Q: What does GGA-PBE give for 2H-copper aluminum oxide (pressurized to 8 GPa)?
A: The ε∞ (isotropic average) is 5.792.
Measurements on CuAlO2 (R-3m) at ambient pressure find an electronic permittivity of 3.6 (single crystal, along c, refractive index from interference fringes).

Task: estimate the GGA-PBE result for defect chalcopyrite mercury gallium selenide (remark: doubtful).
Answer: ε∞ (isotropic average) 8.663 and polarization-averaged long-wavelength refractive index 2.943

Task: estimate the DFT-LDA result for rock-salt magnesium sulfide (Fm-3m).
Answer: ε∞ (isotropic average) 5.597, polarization-averaged long-wavelength refractive index 2.366 and linear birefringence (e-ray index minus o-ray index) 0.000
Experimentally, MgS (Fm-3m) has an electronic permittivity of 5.11 (rock-salt) and a refractive index of 2.268 (at 589 nm, 298 K).

Task: estimate the GGA-PBEsol result for Zn2PI (P3m1) (remark: doubtful).
Answer: ε∞ (isotropic average) 7.487 and polarization-averaged long-wavelength refractive index 2.736

Q: What does GGA-PBEsol give for rutile-type CaBr2 (P42/mnm) (-1% uniaxial strain along [110])?
A: The ε∞ (isotropic average) is 3.258 and the polarization-averaged long-wavelength refractive index is 1.805.

Task: estimate the PBE+D2 result for 3R-molybdenum disulfide (-1% isotropic strain within the (0001) plane).
Answer: ε∞ (isotropic average) 12.92
Experiment gives unstrained MoS2 (2H, P63/mmc) an electronic permittivity of 6.25 (single crystal, along c, 298 K, infrared reflectance).

Q: What does GGA-PBEsol give for trigonal In5GaP6 (P31m) (remark: doubtful)?
A: The ε∞ (isotropic average) is 10.89 and the polarization-averaged long-wavelength refractive index is 3.299.

Task: estimate the PBE+D3 result for rock-salt SrTe (Fm-3m) (-3.6% biaxial strain in the (111) plane).
Answer: ε∞ (isotropic average) 6.344, polarization-averaged long-wavelength refractive index 2.519 and linear birefringence (e-ray index minus o-ray index) 0.021
In experiments on unstrained SrTe (Fm-3m), the refractive index is 2.408 (at 589 nm).

Q: What does r2SCAN+D3(BJ) give for spinel Y2CdS4 (Fd-3m) (+1% isotropic strain within the (001) plane)?
A: The ε∞ (isotropic average) is 5.510 and the polarization-averaged long-wavelength refractive index is 2.347.

Q: What does GGA-PBE give for stishovite (silica) (+4.5% [110] uniaxial strain)?
A: The ε∞ (isotropic average) is 3.439.
Measurements on unstrained SiO2 (amorphous) find an electronic permittivity of 2.25.

Q: What does GGA-PBEsol give for double perovskite cesium sodium yttrium chloride?
A: The ε∞ (isotropic average) is 2.850, the polarization-averaged long-wavelength refractive index is 1.688 and the linear birefringence (e-ray index minus o-ray index) is 0.000.

Task: estimate the r2SCAN+D3(BJ) result for spinel Sn3N4 (Fd-3m) (remark: doubtful).
Answer: ε∞ (isotropic average) 7.281 and polarization-averaged long-wavelength refractive index 2.698

Task: estimate the r²SCAN result for periclase (magnesium oxide).
Answer: ε∞ (isotropic average) 2.995, polarization-averaged long-wavelength refractive index 1.731 and linear birefringence (e-ray index minus o-ray index) 0.000
Measurements on it find an electronic permittivity of 3.01 and a refractive index of 1.74 (mean index).

Task: estimate the GGA-PBE result for cubic lithium iodide.
Answer: ε∞ (isotropic average) 4.130, polarization-averaged long-wavelength refractive index 2.032 and linear birefringence (e-ray index minus o-ray index) 0.000
Measurements on it find an electronic permittivity of 3.8 (tabulated) and a refractive index of 1.955 (NaCl type, at 589 nm, 291 K).

Q: What does GGA-PBE give for argutite (germanium dioxide) (remark: doubtful)?
A: The ε∞ (isotropic average) is 4.606 and the polarization-averaged long-wavelength refractive index is 2.146.
In experiments on it, the electronic permittivity is 4.1 (in the basal plane) and the refractive index is 2.05 (tetragonal, rutile).

Task: estimate the GGA-PBEsol result for NaCl-type thallium iodide.
Answer: ε∞ (isotropic average) 6.630, polarization-averaged long-wavelength refractive index 2.575 and linear birefringence (e-ray index minus o-ray index) 0.000
As measured, TlI (Cmcm) has an electronic permittivity of 7.7 (square of refractive index, labelled sodium D line). As measured, TlI (β) has a refractive index of 2.78 (at 750 nm).

Q: What does GGA-PBEsol give for HfSiO4 (F-43m) (-2.25% biaxial strain in the (001) plane)?
A: The ε∞ (isotropic average) is 2.238, the polarization-averaged long-wavelength refractive index is 1.496 and the linear birefringence (e-ray index minus o-ray index) is 0.027.
Experiment gives unstrained HfSiO4 (phase not stated) an electronic permittivity of 3.8.

Task: estimate the PBE+D3 result for zinc-blende CdS (F-43m) (remark: doubtful).
Answer: ε∞ (isotropic average) 6.246 and polarization-averaged long-wavelength refractive index 2.499
As measured, CdS (F-43m) has an electronic permittivity of 5.27 (zincblende) and a refractive index of 2.5 (hawleyite, at 589 nm).

Task: estimate the PBE+D3(BJ) result for CsCl-type CsF (Pm-3m).
Answer: ε∞ (isotropic average) 2.602, polarization-averaged long-wavelength refractive index 1.613 and linear birefringence (e-ray index minus o-ray index) 0.000
In experiments on CsF (Fm-3m), the electronic permittivity is 2.16 (293 K). In experiments on CsF (cubic, Fm-3m), the refractive index is 1.474 (at 750 nm).

Q: What does DFT-LDA give for wurtzite lithium bromide (P63mc)?
A: The ε∞ (isotropic average) is 2.808, the polarization-averaged long-wavelength refractive index is 1.676 and the linear birefringence (e-ray index minus o-ray index) is 0.009.
When LiBr (Fm-3m) is measured, the electronic permittivity is 3.16 (293 K). When LiBr (cubic, Fm-3m) is measured, the refractive index is 1.778 (single crystal, at 1000 nm, 298 K).

Task: estimate the GGA-PBEsol result for tetragonal Cd2MgTe3 (I-4m2) (remark: doubtful).
Answer: ε∞ (isotropic average) 7.660

Q: What does GGA-PBEsol give for orthorhombic InAlPAs (Pmm2) (+3% shear, axes [100] and [001]) (remark: doubtful)?
A: The ε∞ (isotropic average) is 10.70 and the polarization-averaged long-wavelength refractive index is 3.271.

Task: estimate the PBE+D3(BJ) result for LuOBiS2 (P4/nmm) (on the lattice of LaOBiS2) (remark: doubtful).
Answer: ε∞ (isotropic average) 13.07 and polarization-averaged long-wavelength refractive index 3.616

Q: What does GGA-PBE give for orthorhombic YSc2In2N5 (Immm) (+0.8% isotropic strain within the (001) plane) (remark: doubtful)?
A: The ε∞ (isotropic average) is 10.32 and the polarization-averaged long-wavelength refractive index is 3.212.